Calculated properties

| Compound | Symmetry | System | Functional | Ionization potential [eV] | measured |
|---|---|---|---|---|---|
| orthorhombic Sb2Se3 (antimony triselenide) | Pnma | sheet, thickness 1 layer | HSEsol | 5.65 | Sb2Se3 (orthorhombic, Pbnm setting, Pnma): ionisation energy 5.13 eV ((100) face, XPS valence band edge and secondary electron cut-off) |
| tetragonal ordered ZnS0.8Te0.2 | I-4m2 | (100) surface plane, d_slab = 5.9 Å | hybrid DFT (HSE06) | 5.56 | - |
| monoclinic MnSbS2Br | C2/m | (010) surface plane, d_slab = 3.8 Å | DFT (PBEsol) | 5.39 | - |
| β-yttrium pyrosilicate | - | (110) surface plane, d_slab = 10.7 Å | HSE06@PBE | 7.65 | - |